LaOBiS2 [P4/nmm] by HSE06@PBE → theoretical bandgap energy 1.3 eV [measured: band gap = 1.1 eV (layered BiS2-type, ceramic, 300 K, ultraviolet photoemission)]
alpha-tin monoselenide [Pnma], two-dimensional crystal, 1 layer by DFT-PBE → theoretical bandgap energy 0.9 eV [measured: SnSe (alpha phase, Pnma): band gap = 1.4 eV (few layers, film, 6 layers, 4.2 K, scanning tunneling spectroscopy)]